Computed values

[DFT-PBE] monoclinic Al2 Ge1 O7 Si1 (space group #8), -0.5% (001) biaxial strain (remark: doubtful): harmonic mean of the directional hole effective masses = 1.960 m_e
[DFT-r2SCAN] rhombohedral Ag3 As1 S3 (space group #161), -1.2% (0001) biaxial strain: perpendicular strain ε⊥ along the (0001) normal = 2.209 %
[PBE+D3(BJ)] trigonal Ag1 In1 O1 S1 (space group #156) (remark: doubtful): mean magnitude of the group velocity on the Fermi surface = 2.897 10⁵ m/s
[DFT-r2SCAN] AgBr (space group Cmcm), on the lattice of InBr (remark: doubtful): harmonic mean of the directional hole effective masses = 1.296 m_e; vs lab value: unstrained AgBr (Fm-3m): hole mass 0.79 m_e (single crystal, polaron mass; one of two values from band anisotropy, cyclotron resonance)
[PET-OMAD-S (machine-learned potential)] GaPO4 (space group I-4): mean atomic volume = 15.1 Å^3/atom; vs lab value: GaPO4 (P3121): volume 12.60 Å³/atom (173 K, diffraction)
[DFT-r2SCAN] monoclinic potassium manganese iron fluoride KMnFeF₆ (space group #15): max. atomic spin moment ms = 4.570 Bohr magnetons
[DFT-PBE] orthorhombic Mn-Al-Ga compound Mn₂AlGa₂ (space group #65): net magnetic moment μ = 1.03 μB per atom
[r2SCAN+rVV10] monoclinic Hf1 Pt1 S2 Se2 (space group #6), applied [010]–[100] shear of +3%: lowest optical phonon frequency at Γ (imaginary shown as negative) = 68.41 cm⁻¹
[MACE-MPA-0 (machine-learned potential)] rhombohedral As1 Au1 O2 (space group #166): C44 = 22.87 GPa, νH = 0.364, speed of sound (longitudinal, polycrystalline) = 3.860 km s⁻¹, S-wave velocity of the polycrystalline material = 1.785 km s⁻¹, θD^el = 242.1 K
[rev-vdW-DF2] cubic yttrium phosphide YP (space group #225): mean atomic volume = 22.6 Å^3/atom; vs lab value: volume 22.57 Å³/atom (diffraction)
[DFT-PBEsol] Ge5SiN8 (space group R-3m), -2.4% uniaxial strain along [1-100] (remark: doubtful): harmonic mean of the directional hole effective masses = 0.768 m_e
[DFT (LDA)] tetragonal Al4 As1 P2 Sb1 (space group #111): isotropic shear modulus μ (Hill approximation) = 42.33 GPa, polycrystalline Young's modulus (Hill) = 106.9 GPa, C11 = 114.2 GPa, C12 = 55.60 GPa, C13 = 55.33 GPa